Simulation summary

| crystal | symmetry | system | experiment | functional | remark | result |
|---|---|---|---|---|---|---|
| orthorhombic CuGeO3 | Pmma | - | band gap 3.5 eV (orthorhombic chain germanate, optical absorption) | LDA+U | not the ground state | computed band gap 0.8 eV |
| KAg2 | P63/mmc | La substituting for K, 1 in 12 | - | WC | doubtful: it includes the strain energy of another functional's geometry | substitution energy -0.6 eV |
| Zn$_4$La$_2$MgSi$_3$ | C222 | aluminum-on-silicon substitution (4-fold site), 1 of 9 replaced | - | HSE06 | - | density of states within about 0.4 eV of the Fermi level 0.212 states/eV per atom |
| Ir$_4$Y$_2$GeSi$_3$ | P$\bar{4}$m2 | neutral vacant iridium site (site 2 of 3), periodic cell with 30 atoms | - | HSE03 | - | density of states within about 0.4 eV of the Fermi level 0.419 states/eV per atom |
| CuCa$_2$O$_3$ | Immm | magnesium-on-copper substitution, 1 of 5 replaced | - | PBEsol | - | density of states within about 0.4 eV of the Fermi level 0.129 states/eV per atom |
| MgCa$_2$O$_3$ | P$\bar{3}$m1 | arsenic-on-oxygen substitution (next to 3 Ca and 3 Mg), 1 of 12 replaced | - | PBEsol+SOC | - | net spin moment of the cell 0.963 μB; largest spin moment on one atom 0.280 μB; largest orbital moment on one atom, in size 0.025 μB |
| PtSnHfS$_6$ | P312 | two-dimensional structure, number of layers: 4 | - | HSE06 | doubtful: the cell may not be fully relaxed | computed band gap 2.3 eV |
| Zr$_5$Te$_6$ | P$\bar{3}$m1 | chlorine-on-tellurium substitution (site 1 of 3), 1 of 18 replaced | - | r2SCAN | - | density of states within about 0.4 eV of the Fermi level 0.563 states/eV per atom |
| Au$_2$CuTe$_4$ | C2/m | (001) surface, 12.1 Å thick film | - | AM05 | - | work function 4.6 eV |
| TiSe | P$\bar{6}$m2 | (11$\bar{2}$0) surface, 11.8 Å thick film | - | HISS | - | density of states within about 0.2 eV of the Fermi level 0.180 states/eV per atom |
| AlCoGe | P4/nmm | - | - | HSE06 | doubtful: it includes the strain energy of another functional's geometry | formation energy -0.3 eV/atom |
| Ir$_3$MoO$_8$ | R$\bar{3}$ | fluorine-on-oxygen substitution (next to 3 Ir), 1 of 16 replaced | - | PBEsol+DMFT | - | largest lasting moment of a d shell in the paramagnet 0.571 μB; largest instantaneous moment of a d shell 1.737 μB |
| trirutile V$_2$WO$_6$ | - | - | ordered moment 0.9 μB (for V, neutron powder diffraction) | r²SCAN+D3(BJ)-ATM | - | density of states within about 0.4 eV of the Fermi level 0.369 states/eV per atom; spin polarisation near the Fermi level 99.23 %; largest spin moment on one atom 1.566 μB |
| Si6CSn2Ge3 | C2 | - | - | SevenNet-0 (machine-learned potential) | - | volume 21 Å³/atom |
| InB2P2As | P3m1 | (11-20) surface, 3.5 Å film | - | r²SCAN+SOC | - | electron affinity 4.1 eV |
| A15 Cr$_3$Si | - | niobium-on-chromium substitution, 1 of 24 replaced | - | MACE-MPA-0 (machine-learned potential) | - | substitution energy 0.5 eV |